Calculated properties

crystal  space group  system  theory  remark  cell volume per atom [Å³/atom]  measured
BeCd2Se2Te  P3m1  -  DFT (PBEsol)  -  26  -
IrCuAl4  Cmmm  -  DFT (PBEsol)  -  17  -
Y2ScAlN4  Pmm2  -  DFT (PBE)  -  15  -
TaVIr2  P4/mmm  -  DFT (PBEsol)  -  15  -
Au2Cu2In3Sn  Pmm2  -  SevenNet-0 (machine-learned potential)  -  20  -
In4AlPAs4  I4mm  -  DFT (PBE)  -  23  -
HfMoO5  Pm  -4.5% uniaxial strain along [100]  PET-MAD-S 1.6+D3(BJ) (machine-learned potential)  -  13  -
Al2SeS  P-6m2  +0.8% biaxial strain in the (0001) plane  PET-OMat-S+D3(BJ) (machine-learned potential)  -  23  -
NaNF6  Fm-3m  -  MACE-MPA-0 (machine-learned potential)  -  13  -
cubic As2O3  -  -  DFT (LDA)  -  15  volume = 16.97 Å³/atom (295 K, diffraction)
ordered Hf0.25Ti0.75O2  C222  at 4 GPa  PET-MAD-S 1.6 (machine-learned potential)  -  12  -
vacancy-ordered double perovskite Cs2SnCl6  -  -  DFT (PBE)  -  34  volume = 30.78 Å³/atom (diffraction)
Fe5NiO8  R-3m  +0.5% biaxial strain in the (0001) plane  DFT (PBE)  not the ground state  11  -
Pt2BeGa  Fm-3m  -  DFT (r2SCAN)  -  13  -
BiSe  Fm-3m  at 1 GPa  GFN1-xTB (tight binding)  -  26  BiSe (Fm-3m) at ambient pressure: volume = 26.87 Å³/atom (diffraction)
rock salt GeSe  Fm-3m  -  DFT (r2SCAN)  -  22  GeSe (Pnma): volume = 22.57 Å³/atom (diffraction)
TiSiC2  P6_3mc  -1.5% biaxial strain in the (0001) plane  DFT (PBE)  -  12  -
nitratine (NaNO3)  R-3c  -0.75% biaxial strain in the (0001) plane  DFT (PBEsol)  -  12  unstrained NaNO3 (R-3c): volume = 12.28 Å³/atom (diffraction)
face-centered cubic Pd  -  +1% uniaxial strain along [111]  GFN1-xTB (tight binding)  -  16  unstrained Pd (Fm-3m): volume = 14.75 Å³/atom (diffraction)
BaMgSeTe  R3m  -  revPBE+D3(BJ)  -  30  -
CoIr2Si6  P-3m1  -  SevenNet-l3i5 (machine-learned potential)  -  15  -
CaH2GeO4  I-42d  at 3 GPa  DFT (LDA)  -  10  -
AlB7N8  Amm2  -  PET-OMAD-S+D3(BJ) (machine-learned potential)  -  9  -
SbTe3  R3m  at 4 GPa  PBE+D3  -  29  -